DFT results

Q: What does GGA-PBEsol give for ZrTiGe2 (Pmma)?
A: The mean atomic volume is 17.1 Å³ per atom.

Q: What does GGA-PBE give for Na2NiTiO4 (P2/m)?
A: The mean atomic volume is 10.7 Å³ per atom.

Q: What does MACE-MPA-0+D3(BJ) (machine-learned potential) give for HfPtS4 (P2/m) (+1.6% biaxial strain in the (001) plane)?
A: The mean atomic volume is 20.4 Å³ per atom.

Task: estimate the MACE-MPA-0 (machine-learned potential) result for FeGaO3 (R32).
Answer: mean atomic volume 10.3 Å³ per atom

Task: estimate the GGA-PBEsol result for H2CdO2 (Cm) (+1% uniaxial strain along [100]).
Answer: mean atomic volume 9.8 Å³ per atom
Measurements on unstrained H2CdO2 (Cm) find a volume of 9.85 Å³/atom (diffraction).

Task: estimate the MACE-MPA-0 (machine-learned potential) result for ScIr6AsP3 (P-6).
Answer: mean atomic volume 15.1 Å³ per atom

Q: What does GGA-PBEsol give for Sn3Si (P3m1)?
A: The mean atomic volume is 30.7 Å³ per atom.

Q: What does LDA give for RbTl2Bi (Fm-3m) (ε_biax = +0.8% in the (001) plane)?
A: The mean atomic volume is 31.9 Å³ per atom.